Relaxed structures from a DFT study of interstitial Co in ZnS (F-43m)

They can include metastable forms and reference structures, such as a clean host or a free molecule. Learned potentials proposed many of the starting structures, and made any amorphous part.

A periodic cell (CoS27Zn27, charge -1), relaxed in r2SCAN with forces of up to 0.14 eV/Å left:
55
Lattice="-8.0852 0 8.0852 0 8.0852 8.0852 -8.0852 8.0852 0" pbc="T T T"
Zn -5.359 2.717 2.737
Zn -0.012 2.69 2.688
S -3.963 4.127 3.951
S -6.732 6.728 4.024
S -9.44 9.43 4.025
Zn -2.737 2.721 5.343
Zn -5.358 5.368 5.344
Zn -0.01 5.377 5.379
Zn -8.086 8.085 5.364
Zn -2.702 8.076 5.376
Co -5.723 2.26 5.673
S -6.704 4.084 6.688
S -9.426 6.729 6.711
S -4.039 6.727 6.722
S -6.734 9.426 6.722
S -12.077 9.474 6.714
S -9.437 12.119 6.716
Zn -8.061 5.382 8.039
Zn -10.783 8.107 8.035
Zn -5.444 2.647 8.087
Zn -2.702 5.375 8.072
Zn -5.38 8.085 8.076
Zn -8.085 10.791 8.075
Zn -2.707 10.772 8.085
Zn -5.394 13.463 8.079
S -9.406 4.037 9.389
S -6.729 6.723 9.408
S -12.124 6.762 9.382
S -9.427 9.423 9.407
S -4.041 9.431 9.432
S -12.145 12.097 9.405
S -6.724 12.118 9.427
S -9.437 14.804 9.425
S -14.85 9.405 9.454
Zn -5.381 5.38 10.749
Zn -10.724 5.455 10.697
Zn -13.476 8.078 10.768
Zn -8.072 8.09 10.756
Zn -2.7 8.081 10.771
Zn -10.768 10.785 10.752
Zn -8.084 13.46 10.772
S -6.752 9.463 12.038
S -9.407 6.752 12.111
S -12.122 9.425 12.107
S -14.823 12.121 12.107
S -9.424 12.101 12.131
S -12.134 14.801 12.115
Zn -8.116 10.73 13.507
Zn -13.473 10.781 13.458
Zn -10.769 13.469 13.451
Zn -13.502 16.105 13.46
S -9.475 9.403 14.837
S -12.122 12.121 14.81
S -14.838 14.769 14.821
Zn -8.074 8.083 16.141

A periodic cell (CoS27Zn27, charge +1, atomic moments summing to 1.9 μB), relaxed in r2SCAN with forces of up to 0.11 eV/Å left:
55
Lattice="-8.0852 0 8.0852 0 8.0852 8.0852 -8.0852 8.0852 0" pbc="T T T"
Zn -2.675 2.698 0.027
Zn -5.387 5.397 0.041
Zn -8.072 8.098 0.03
Zn -5.379 2.709 2.728
Zn -8.067 5.4 2.721
Zn -2.677 5.405 2.742
Zn -5.361 8.093 2.74
S -4.039 4.055 4.069
S -6.712 6.73 4.066
S -9.42 9.456 4.051
Zn -8.075 2.696 5.434
Zn -2.694 2.774 5.428
Zn -5.365 5.41 5.427
Zn -7.973 8.124 5.393
Zn -2.678 8.098 5.426
Zn -5.363 10.788 5.425
Zn -8.078 13.489 5.427
Co -10.643 8.022 5.554
S -6.714 4.043 6.768
S -9.374 6.693 6.817
S -4.023 6.742 6.773
S -12.145 9.453 6.787
S -6.714 9.451 6.78
S -9.416 12.132 6.777
Zn -5.365 8.1 8.106
Zn -8.066 10.803 8.12
Zn -10.761 13.497 8.111
Zn -7.996 5.338 8.2
Zn -10.785 8.12 8.225
Zn -13.507 10.847 8.189
S -9.426 4.039 9.476
S -12.12 6.726 9.478
S -6.711 6.763 9.477
S -14.805 9.423 9.48
S -4.04 9.449 9.456
S -9.403 9.452 9.479
S -12.092 12.138 9.477
S -6.721 12.128 9.473
S -9.407 14.821 9.46
Zn -2.679 8.104 10.727
Zn -8.014 2.761 10.776
Zn -5.405 5.377 10.778
Zn -8.084 8.093 10.828
Zn -10.765 10.782 10.828
S -9.418 6.738 12.171
S -12.111 9.435 12.167
S -6.735 9.445 12.153
S -14.796 12.139 12.176
S -9.398 12.117 12.153
S -12.108 14.826 12.164
Zn -5.456 8.104 13.514
Zn -10.767 13.382 13.505
S -9.415 9.431 14.862
S -12.122 12.123 14.875
S -14.815 14.819 14.864

A periodic cell (CoS27Zn27, charge +1, atomic moments summing to 2 μB), relaxed in r2SCAN with forces of up to 0.29 eV/Å left:
55
Lattice="-8.0852 0 8.0852 0 8.0852 8.0852 -8.0852 8.0852 0" pbc="T T T"
Zn -5.435 2.756 2.692
S -4.004 4.053 3.988
S -6.756 6.767 4.039
S -9.468 9.505 3.982
Zn -5.329 5.335 5.27
Zn -8.209 8.181 5.28
Zn -2.699 2.737 5.397
S -6.748 4.097 6.714
S -9.445 6.773 6.707
S -4.08 6.779 6.711
S -6.746 9.431 6.72
S -12.144 9.465 6.707
S -9.44 12.169 6.712
Co -6.638 6.876 6.79
Zn -10.776 2.757 8.022
Zn -5.397 2.728 8.067
Zn -8.19 5.354 8.118
Zn -2.713 5.42 8.067
Zn -10.816 8.133 8.073
Zn -8.118 10.817 8.071
Zn -5.253 8.282 8.198
S -9.463 4.05 9.439
S -12.152 6.765 9.409
S -6.74 6.778 9.366
S -14.839 9.461 9.403
S -9.456 9.462 9.403
S -12.14 12.156 9.404
S -6.75 12.154 9.403
S -9.445 14.858 9.404
S -3.976 9.544 9.484
Zn -5.39 5.424 10.745
Zn -10.779 5.47 10.747
Zn -8.107 8.138 10.742
Zn -8.113 13.498 10.744
Zn -8.053 2.744 10.752
Zn -13.488 8.132 10.751
Zn -2.695 8.087 10.773
Zn -10.796 10.819 10.751
S -9.434 6.779 12.102
S -12.141 9.462 12.093
S -6.751 9.463 12.1
S -14.826 12.171 12.104
S -9.451 12.16 12.1
S -12.146 14.853 12.106
Zn -8.096 5.434 13.447
Zn -10.787 8.141 13.43
Zn -13.483 10.811 13.43
Zn -8.11 10.818 13.433
Zn -10.812 13.494 13.439
Zn -5.411 8.122 13.451
S -9.44 9.466 14.797
S -12.157 12.155 14.797
S -14.836 14.853 14.793
Zn -8.095 8.12 16.136
Zn -13.499 13.516 16.14

A periodic cell (CoS27Zn27, atomic moments summing to 1.1 μB), relaxed in r2SCAN with forces of up to 0.16 eV/Å left:
55
Lattice="-8.0852 0 8.0852 0 8.0852 8.0852 -8.0852 8.0852 0" pbc="T T T"
Zn -5.36 5.378 0.024
Zn -5.361 2.68 2.716
Zn -7.938 5.408 2.712
Zn -2.692 5.378 2.723
Zn -8.108 10.749 2.722
S -4.031 4.022 4.076
S -6.684 6.742 4.095
S -9.447 9.397 4.077
Zn -8.03 2.652 5.434
Zn -10.787 5.368 5.436
Zn -5.359 5.38 5.435
Zn -13.48 8.081 5.413
Zn -8.086 8.073 5.415
Zn -2.694 8.072 5.428
Zn -10.774 10.769 5.421
Zn -5.396 10.763 5.421
Zn -8.105 13.456 5.421
S -6.727 4.031 6.769
S -9.441 6.723 6.76
S -4.033 6.719 6.786
S -12.125 9.406 6.761
S -6.745 9.414 6.772
S -9.438 12.104 6.778
Zn -16.082 8.126 8.042
Zn -8.105 5.373 8.103
Zn -10.773 8.079 8.114
Zn -5.394 8.076 8.111
Zn -13.486 10.755 8.094
Zn -8.085 10.777 8.124
Zn -2.694 10.752 8.111
Zn -10.766 13.472 8.134
S -6.762 6.722 9.444
S -6.693 12.099 9.448
S -9.381 14.91 9.377
S -9.437 4.014 9.459
S -12.113 6.724 9.461
S -14.801 9.417 9.474
S -9.44 9.423 9.465
S -4.038 9.399 9.461
S -12.176 12.116 9.475
Co -10.323 13.446 10.733
Zn -5.476 5.368 10.808
Zn -13.44 8.087 10.814
Zn -8.099 8.072 10.8
Zn -10.781 10.772 10.817
Zn -10.775 16.137 10.795
S -6.724 9.403 12.133
S -12.158 14.772 12.14
S -9.436 6.72 12.158
S -12.118 9.418 12.171
S -14.856 12.084 12.168
S -9.437 12.06 12.232
S -9.417 9.416 14.841
S -14.798 14.78 14.83
S -12.13 12.09 14.857

A periodic cell (CoS27Zn27, atomic moments summing to 1 μB), relaxed in r2SCAN with forces of up to 0.21 eV/Å left:
55
Lattice="-8.0852 0 8.0852 0 8.0852 8.0852 -8.0852 8.0852 0" pbc="T T T"
Zn -5.353 2.692 2.678
Zn -8.059 5.391 2.68
Zn -10.736 8.09 2.689
S -6.737 6.769 4.002
S -9.384 9.433 4.028
S -3.974 3.984 4.053
Co -2.953 5.687 5.046
Zn -5.418 5.455 5.341
Zn -8.055 2.705 5.383
Zn -10.742 5.4 5.378
Zn -13.436 8.091 5.385
Zn -8.057 8.101 5.381
Zn -10.718 10.752 5.407
S -6.704 4.059 6.71
S -9.39 6.739 6.724
S -12.094 9.429 6.738
S -6.692 9.433 6.721
S -4.019 6.716 6.801
S -9.362 12.1 6.764
Zn -8.067 0.007 8.059
Zn -10.739 2.705 8.057
Zn -5.361 2.716 8.062
Zn -8.04 5.404 8.073
Zn -10.733 8.099 8.057
Zn -5.365 8.137 8.094
Zn -8.017 10.767 8.105
Zn -10.726 13.466 8.098
S -9.413 4.061 9.404
S -6.687 6.744 9.421
S -12.13 6.771 9.364
S -9.402 9.437 9.428
S -3.989 9.441 9.429
S -14.813 9.453 9.395
S -12.096 12.12 9.428
S -6.686 12.128 9.437
S -9.39 14.823 9.426
Zn -10.779 5.468 10.677
Zn -13.459 8.106 10.742
Zn -8.013 8.141 10.737
Zn -8.068 2.721 10.755
Zn -10.754 10.793 10.775
Zn -13.438 13.482 10.775
S -9.317 6.731 12.081
S -12.12 9.446 12.098
S -6.69 9.442 12.126
S -14.793 12.126 12.111
S -9.398 12.126 12.116
S -12.089 14.827 12.119
Zn -10.773 8.124 13.423
Zn -13.449 10.8 13.454
Zn -16.132 13.477 13.478
S -9.411 9.427 14.791
S -12.093 12.126 14.801
S -14.79 14.826 14.812
Zn -13.452 13.473 16.136

A periodic cell (CoS27Zn27, charge -1), relaxed in r2SCAN with forces of up to 0.16 eV/Å left:
55
Lattice="-8.0852 0 8.0852 0 8.0852 8.0852 -8.0852 8.0852 0" pbc="T T T"
Zn -5.378 5.42 0.069
Zn -5.391 7.987 2.663
Co -5.774 5.061 2.972
S -4.022 4.11 3.978
S -6.78 6.783 4.024
S -9.462 9.438 4.007
Zn -2.731 2.75 5.322
Zn -5.48 5.345 5.388
Zn -8.117 8.106 5.359
Zn -2.733 8.061 5.377
Zn -5.397 10.773 5.378
S -9.435 6.728 6.695
S -4.093 6.702 6.713
S -6.756 9.423 6.714
S -12.145 9.472 6.679
S -9.454 12.13 6.706
S -6.785 4.006 6.757
Zn -10.741 8.166 7.991
Zn -5.419 2.677 8.08
Zn -8.11 5.387 8.07
Zn -2.712 5.393 8.062
Zn -5.404 8.084 8.061
Zn -8.099 10.797 8.052
Zn -2.726 10.776 8.078
Zn -8.105 16.147 8.09
S -12.04 6.822 9.337
S -9.444 4.031 9.408
S -6.758 6.731 9.414
S -14.827 9.398 9.426
S -4.085 9.433 9.432
S -9.427 9.454 9.414
S -12.148 12.111 9.415
S -6.773 12.148 9.354
S -9.461 14.792 9.439
Zn -10.797 5.43 10.721
Zn -8.092 2.685 10.752
Zn -5.407 5.387 10.762
Zn -8.106 8.084 10.764
Zn -2.72 8.085 10.753
Zn -10.824 10.751 10.772
Zn -5.457 10.762 10.791
Zn -8.165 13.413 10.823
S -9.44 6.739 12.111
S -12.161 9.396 12.108
S -6.773 9.395 12.134
S -14.836 12.119 12.114
S -9.515 12.081 12.147
S -12.149 14.816 12.116
Zn -8.091 5.403 13.47
Zn -5.412 8.079 13.472
Zn -8.116 10.768 13.464
Zn -10.824 13.462 13.477
S -9.468 9.398 14.825
S -12.156 12.124 14.828
S -14.822 14.815 14.827

A periodic cell (CoS27Zn27, charge +1, atomic moments summing to 1.9 μB), relaxed in r2SCAN:
55
Lattice="-8.0852 0 8.0852 0 8.0852 8.0852 -8.0852 8.0852 0" pbc="T T T"
Zn -0.084 0.091 0.079
Zn -2.67 2.689 0.053
Zn -5.438 5.433 0.111
Zn -2.653 0.091 2.649
Zn -5.4 2.71 2.722
Zn -0.061 2.686 2.656
Zn -8.089 5.4 2.715
Zn -2.722 5.401 2.726
Zn -5.409 8.083 2.717
S -4.055 4.042 4.062
S -6.748 6.734 4.06
S -9.434 9.447 4.068
Zn -5.409 0.085 5.411
Zn -8.084 2.714 5.403
Zn -2.716 2.708 5.403
Zn -10.7 5.427 5.374
Zn -5.4 5.397 5.401
Zn -0.095 5.417 5.423
Zn -8.088 8.087 5.395
Zn -2.715 8.08 5.409
Zn -5.41 10.675 5.391
S -6.745 4.048 6.751
S -4.056 6.732 6.752
S -9.433 6.751 6.758
S -12.127 9.438 6.764
S -6.761 9.42 6.764
S -9.45 12.116 6.762
Zn -5.4 2.712 8.086
Zn -8.085 5.401 8.086
Zn -2.711 5.398 8.09
Zn -10.783 8.098 8.102
Zn -5.396 8.085 8.088
Zn -8.103 10.781 8.104
S -9.45 4.074 9.445
S -6.754 6.749 9.437
S -9.443 9.432 9.45
S -4.07 9.449 9.436
S -12.129 12.12 9.439
S -12.129 6.753 9.458
S -14.82 9.446 9.455
S -6.76 12.115 9.459
S -9.449 14.817 9.452
Zn -5.38 5.42 10.71
Zn -8.098 8.096 10.786
Zn -10.785 10.785 10.785
S -9.45 6.75 12.134
S -12.123 9.417 12.127
S -6.761 9.438 12.133
S -14.84 12.114 12.134
S -9.434 12.118 12.131
S -12.112 14.863 12.116
Co -13.479 13.47 13.502
S -9.456 9.45 14.821
S -12.145 12.127 14.84
S -14.872 14.862 14.871

A periodic cell (CoS27Zn27, atomic moments summing to 1.1 μB), relaxed in r2SCAN with forces of up to 0.17 eV/Å left:
55
Lattice="-8.0852 0 8.0852 0 8.0852 8.0852 -8.0852 8.0852 0" pbc="T T T"
Zn -0.022 0.046 0.025
Zn -2.672 2.661 0.06
Zn -2.698 0.04 2.696
Zn -5.409 2.742 2.703
Zn -0.063 2.658 2.671
Zn -8.098 5.408 2.704
Zn -5.4 8.085 2.7
S -4.045 4.067 4.049
S -6.751 6.744 4.055
S -9.456 9.436 4.077
Zn -5.403 0.11 5.402
Zn -8.113 2.745 5.4
Zn -2.7 2.742 5.41
Zn -10.809 5.413 5.405
Zn -5.399 5.409 5.4
Zn -8.107 8.079 5.405
Zn -2.697 8.085 5.4
Zn -5.407 10.661 5.403
S -6.754 4.067 6.755
S -9.458 6.749 6.753
S -4.051 6.744 6.753
S -6.763 9.399 6.767
S -12.126 9.48 6.769
S -9.43 12.156 6.757
Zn -5.4 2.745 8.11
Zn -13.482 5.413 8.092
Zn -8.101 5.421 8.1
Zn -2.702 5.41 8.098
Zn -10.788 8.114 8.099
Zn -5.402 8.079 8.109
Zn -8.088 10.802 8.089
S -9.442 4.053 9.446
S -12.135 6.754 9.438
S -14.821 9.444 9.445
S -9.442 9.46 9.445
S -6.754 12.155 9.434
S -9.442 14.844 9.446
S -6.752 6.748 9.459
S -4.074 9.44 9.458
S -12.131 12.157 9.458
Zn -10.782 5.421 10.785
Zn -5.404 5.408 10.803
Zn -8.098 8.112 10.788
Zn -10.796 10.804 10.797
S -9.43 6.752 12.141
S -12.124 9.407 12.128
S -6.769 9.481 12.129
S -14.908 12.121 12.067
S -9.459 12.16 12.136
S -12.159 14.888 12.155
Zn -8.085 5.411 13.486
Co -13.491 13.058 13.492
S -9.441 9.443 14.825
S -14.818 14.888 14.824
S -12.07 12.125 14.911

A periodic cell (CoS64Zn64, charge +1, atomic moments summing to 2 μB), relaxed in r2SCAN:
129
Lattice="-10.7802 0 10.7802 0 10.7802 10.7802 -10.7802 10.7802 0" pbc="T T T"
Zn -0.004 0.005 0.004
Zn -2.689 2.69 0.005
Zn -2.689 0.005 2.689
Zn -5.382 2.696 2.696
Zn -0.004 2.69 2.69
Zn -8.081 5.393 2.697
Zn -2.695 5.383 2.696
Zn -10.778 8.092 2.696
Zn -5.392 8.083 2.697
Zn -8.091 10.779 2.696
S -4.044 4.043 4.045
S -6.736 6.735 4.042
S -9.428 9.427 4.046
S -12.127 12.125 4.043
Zn -8.082 2.699 5.392
Zn -2.695 2.696 5.383
Zn -10.776 5.393 5.392
Zn -5.392 5.393 5.392
Zn -13.475 8.095 5.38
Zn -8.082 8.083 5.392
Zn -2.697 8.083 5.392
Zn -16.16 10.778 5.38
Zn -10.778 10.779 5.383
Zn -5.392 10.777 5.392
S -6.736 4.04 6.737
S -9.432 6.735 6.737
S -4.04 6.736 6.737
S -12.13 9.425 6.734
S -6.736 9.431 6.737
S -14.827 12.121 6.734
S -9.426 12.129 6.734
S -12.122 14.826 6.732
Zn -8.094 -0.001 8.095
Zn -10.779 2.696 8.092
Zn -5.392 2.699 8.082
Zn -13.476 5.381 8.094
Zn -8.082 5.393 8.082
Zn -2.697 5.393 8.082
Zn -10.776 8.083 8.082
Zn -5.392 8.083 8.082
Zn -13.451 10.805 8.068
Zn -8.081 10.777 8.082
Zn -2.696 10.779 8.091
Zn -10.801 13.454 8.067
Zn -16.06 8.194 8.193
Zn -8.191 16.062 8.192
S -9.429 4.043 9.43
S -12.13 6.732 9.427
S -6.736 6.735 9.433
S -9.426 9.426 9.427
S -4.044 9.427 9.429
S -17.52 12.123 9.427
S -12.126 12.127 9.44
S -6.732 12.129 9.427
S -14.826 14.826 9.427
S -12.123 17.52 9.427
S -14.767 9.485 9.487
S -9.484 14.768 9.485
Zn -8.091 2.696 10.779
Zn -16.159 5.381 10.777
Zn -10.778 5.383 10.779
Zn -5.392 5.393 10.776
Zn -18.874 8.095 10.779
Zn -13.452 8.069 10.802
Zn -8.082 8.083 10.776
Zn -2.696 8.092 10.779
Zn -16.186 10.805 10.803
Zn -10.772 10.774 10.771
Zn -5.382 10.779 10.778
Zn -13.482 13.484 10.773
Zn -8.066 13.455 10.8
Zn -10.801 16.188 10.802
S -12.127 4.04 12.128
S -14.826 6.732 12.124
S -9.427 6.732 12.131
S -17.52 9.426 12.124
S -12.127 9.44 12.127
S -6.734 9.426 12.131
S -20.211 12.125 12.128
S -14.815 12.127 12.129
S -9.44 12.128 12.126
S -4.042 12.125 12.128
S -17.521 14.826 12.131
S -12.127 14.815 12.128
S -6.732 14.826 12.123
S -14.828 17.519 12.131
S -9.426 17.519 12.124
S -12.126 20.21 12.127
Zn -8.068 10.806 13.449
Zn -8.094 5.381 13.476
Zn -10.803 8.069 13.45
Zn -5.38 8.096 13.476
Zn -13.483 10.774 13.483
Zn -16.187 13.455 13.454
Zn -10.773 13.484 13.482
Zn -13.454 16.188 13.453
S -12.122 6.732 14.827
S -14.827 9.425 14.828
S -9.488 9.487 14.766
S -17.52 12.129 14.828
S -12.129 12.128 14.815
S -6.733 12.122 14.828
S -20.213 14.819 14.821
S -14.771 14.77 14.772
S -9.426 14.826 14.827
S -12.13 17.519 14.828
S -14.82 20.212 14.822
S -17.518 17.516 14.861
Zn -8.195 8.197 16.058
Zn -16.065 16.067 16.066
Zn -10.776 5.381 16.159
Zn -10.804 10.806 16.186
Zn -18.873 13.477 16.161
Zn -13.454 13.456 16.187
S -12.123 9.426 17.521
S -14.827 12.128 17.521
S -9.426 12.122 17.521
S -12.13 14.826 17.521
S -17.517 14.858 17.518
S -20.173 17.517 17.517
Co -17.527 17.531 17.518
S -14.86 17.516 17.519
S -17.518 20.171 17.518
Zn -10.778 8.096 18.875
Zn -16.16 13.477 18.874
S -12.126 12.125 20.213
S -14.82 14.819 20.214
S -17.517 17.516 20.174
S -20.212 20.212 20.214

A periodic cell (CoS64Zn64, charge -1), relaxed in r2SCAN:
129
Lattice="-10.7802 0 10.7802 0 10.7802 10.7802 -10.7802 10.7802 0" pbc="T T T"
Zn -2.7 0.006 2.699
Zn -5.394 2.705 2.696
Zn -8.089 5.397 2.692
Zn -10.786 8.089 2.699
S -4.046 4.05 4.046
S -6.741 6.743 4.044
S -9.436 9.436 4.048
S -12.131 12.134 4.044
Zn -5.39 0.004 5.389
Zn -8.092 2.704 5.388
Zn -2.696 2.705 5.394
Zn -5.394 5.398 5.393
Zn -8.088 8.091 5.393
Zn -10.788 10.78 5.394
Zn -8.085 13.433 5.37
S -6.741 4.048 6.74
S -9.435 6.742 6.739
S -4.045 6.742 6.739
S -12.127 9.437 6.741
S -6.741 9.435 6.74
S -14.823 12.139 6.738
S -9.449 12.115 6.744
S -12.127 14.827 6.738
Zn -8.101 0.05 8.095
Zn -10.797 2.717 8.079
Zn -5.391 2.703 8.089
Zn -13.47 5.39 8.079
Zn -8.089 5.398 8.088
Zn -2.694 5.397 8.087
Zn -16.082 8.132 8.086
Zn -10.786 8.087 8.088
Zn -5.394 8.091 8.087
Zn -13.473 10.792 8.085
Zn -8.089 10.783 8.088
Zn -5.373 13.435 8.085
Zn -10.8 13.462 8.087
Zn -8.148 16.002 8.147
S -9.438 4.051 9.436
S -12.13 6.743 9.442
S -6.74 6.741 9.434
S -9.436 9.432 9.436
S -4.049 9.437 9.436
S -12.136 12.127 9.446
S -6.745 12.116 9.449
S -17.52 12.151 9.448
S -14.823 14.829 9.432
S -12.137 17.531 9.435
S -14.808 9.479 9.461
S -9.5 14.778 9.498
Zn -10.786 0.013 10.784
Zn -13.477 2.702 10.783
Zn -8.083 2.715 10.792
Zn -10.783 5.401 10.783
Zn -5.391 5.398 10.79
Zn -18.861 8.113 10.805
Zn -13.482 8.091 10.785
Zn -8.088 8.087 10.784
Zn -2.7 8.089 10.785
Zn -16.173 10.81 10.804
Zn -10.785 10.778 10.784
Zn -5.395 10.78 10.787
Zn -13.479 13.484 10.796
Zn -8.088 13.463 10.8
Zn -10.816 16.192 10.814
S -12.132 4.048 12.131
S -14.825 6.735 12.131
S -9.442 6.743 12.13
S -12.136 9.437 12.134
S -6.743 9.438 12.128
S -20.218 12.137 12.131
S -14.829 12.147 12.143
S -9.447 12.128 12.136
S -4.045 12.134 12.131
S -17.513 14.823 12.128
S -12.15 14.837 12.146
S -6.738 14.828 12.127
S -14.814 17.519 12.123
S -9.437 17.531 12.135
S -12.132 20.223 12.131
S -17.519 9.458 12.15
Zn -10.783 2.702 13.476
Zn -13.478 5.404 13.478
Zn -8.079 5.389 13.468
Zn -16.172 8.091 13.471
Zn -10.786 8.091 13.48
Zn -18.868 10.795 13.484
Zn -13.482 10.797 13.479
Zn -8.087 10.793 13.472
Zn -16.119 13.546 13.536
Zn -10.801 13.486 13.476
Zn -13.547 16.128 13.544
Zn -16.158 18.862 13.464
S -12.13 6.735 14.826
S -14.824 9.427 14.823
S -9.464 9.481 14.806
S -17.507 12.118 14.809
S -12.148 12.149 14.827
S -6.738 12.14 14.823
S -20.202 14.81 14.818
S -9.435 14.83 14.82
S -17.533 17.543 14.758
S -12.124 17.519 14.811
S -14.825 20.217 14.824
S -14.909 14.908 14.905
Zn -8.089 8.132 16.077
Zn -13.543 13.547 16.117
Zn -13.473 8.091 16.17
Zn -16.171 10.787 16.169
Zn -10.809 10.811 16.17
Zn -21.542 16.155 16.154
Zn -10.793 16.179 16.169
Zn -13.464 18.862 16.156
Zn -16.944 16.859 16.944
S -12.153 9.459 17.518
S -14.812 12.12 17.506
S -9.453 12.153 17.516
S -12.132 14.825 17.51
S -14.758 17.544 17.532
S -20.303 17.598 17.466
S -17.548 20.287 17.539
S -17.562 14.685 17.56
Co -18.395 18.18 18.401
Zn -10.808 8.114 18.858
Zn -13.487 10.796 18.866
S -12.131 12.137 20.217
S -14.819 14.811 20.202
S -20.22 20.231 20.219
S -17.469 17.592 20.304
Zn -16.154 16.155 21.543

A periodic cell (CoS64Zn64, atomic moments summing to 1.1 μB), relaxed in r2SCAN with forces of up to 0.15 eV/Å left:
129
Lattice="-10.7802 0 10.7802 0 10.7802 10.7802 -10.7802 10.7802 0" pbc="T T T"
Zn -8.085 8.085 -0.001
Zn -2.7 0.01 2.697
Zn -5.38 2.728 2.651
Zn -8.084 5.391 2.693
Zn -8.086 10.78 2.696
S -4.024 4.083 4.018
S -6.739 6.754 4.026
S -9.434 9.43 4.043
S -12.117 12.134 4.027
Zn -2.648 2.74 5.369
Zn -5.366 5.451 5.368
Zn -13.472 8.081 5.389
Zn -8.085 8.087 5.389
Zn -10.782 10.786 5.384
Co -5.675 2.202 5.636
S -6.709 4.103 6.719
S -9.432 6.734 6.734
S -4.024 6.755 6.739
S -12.126 9.433 6.733
S -6.736 9.432 6.735
S -9.432 12.126 6.735
S -14.714 12.166 6.746
S -12.108 14.847 6.74
Zn -8.079 0.001 8.078
Zn -8.114 5.394 8.107
Zn -2.693 5.391 8.084
Zn -10.778 8.087 8.08
Zn -5.39 8.086 8.084
Zn 0 8.085 8.085
Zn -13.465 10.747 8.114
Zn -8.083 10.782 8.084
Zn -2.697 10.778 8.086
Zn -16.175 13.463 8.118
Zn -10.782 13.475 8.081
Zn -8.088 16.163 8.087
S -9.437 4.03 9.434
S -12.125 6.737 9.424
S -6.737 6.731 9.427
S -14.836 9.423 9.432
S -9.433 9.434 9.429
S -4.043 9.429 9.435
S -17.527 12.122 9.444
S -12.127 12.125 9.43
S -6.735 12.127 9.432
S -14.821 14.824 9.432
S -9.437 14.817 9.435
S -12.128 17.518 9.435
Zn -13.468 2.697 10.774
Zn -10.778 5.394 10.777
Zn -5.388 5.388 10.777
Zn -13.47 8.09 10.773
Zn -8.082 8.085 10.771
Zn -16.174 10.779 10.783
Zn -10.78 10.788 10.773
Zn -5.385 10.786 10.781
Zn -18.867 13.471 10.787
Zn -13.475 13.474 10.777
Zn -8.082 13.476 10.78
Zn -10.78 16.172 10.78
Zn -13.474 18.865 10.782
Zn -10.781 21.557 10.78
S -12.122 4.049 12.12
S -9.425 6.737 12.124
S -14.825 6.754 12.109
S -17.52 9.434 12.126
S -12.125 9.437 12.121
S -6.735 9.427 12.12
S -20.213 12.124 12.128
S -14.824 12.124 12.123
S -9.438 12.127 12.121
S -4.027 12.133 12.115
S -17.515 14.819 12.123
S -12.127 14.82 12.125
S -6.743 14.845 12.108
S -14.825 17.514 12.126
S -9.434 17.52 12.128
S -12.131 20.213 12.132
Zn -13.456 5.434 13.443
Zn -8.138 10.731 13.441
Zn -10.776 2.698 13.467
Zn -16.169 8.094 13.467
Zn -10.781 8.085 13.466
Zn -5.39 8.082 13.473
Zn -13.473 10.784 13.471
Zn -16.169 13.475 13.473
Zn -10.78 13.475 13.475
Zn -18.861 16.167 13.471
Zn -13.473 16.17 13.471
Zn -10.782 18.865 13.474
S -6.759 12.14 14.695
S -12.118 6.748 14.82
S -14.818 9.434 14.817
S -9.441 9.417 14.833
S -17.516 12.126 14.821
S -12.125 12.124 14.823
S -20.209 14.823 14.818
S -14.82 14.821 14.819
S -9.431 14.822 14.822
S -17.517 17.511 14.819
S -12.127 17.513 14.823
S -14.822 20.2 14.823
Zn -10.776 5.393 16.164
Zn -13.467 8.094 16.167
Zn -16.168 10.78 16.167
Zn -10.786 10.779 16.173
Zn -18.865 13.475 16.168
Zn -13.474 13.475 16.168
Zn -8.12 13.457 16.173
Zn -16.169 16.166 16.168
Zn -10.779 16.168 16.166
Zn -18.885 18.825 16.169
Zn -16.217 21.411 16.21
S -12.127 9.434 17.519
S -14.821 12.126 17.516
S -9.448 12.12 17.528
S -17.517 14.821 17.517
S -12.124 14.82 17.515
S -20.223 17.502 17.525
S -14.82 17.511 17.515
S -17.558 20.126 17.555
Zn -16.168 13.476 18.864
Zn -10.79 13.47 18.866
Zn -13.472 16.168 18.86
Zn -16.172 18.825 18.883
S -12.128 12.123 20.213
S -14.818 14.824 20.209
S -17.526 17.501 20.222
S -20.215 20.209 20.215
Zn -16.167 16.171 21.555
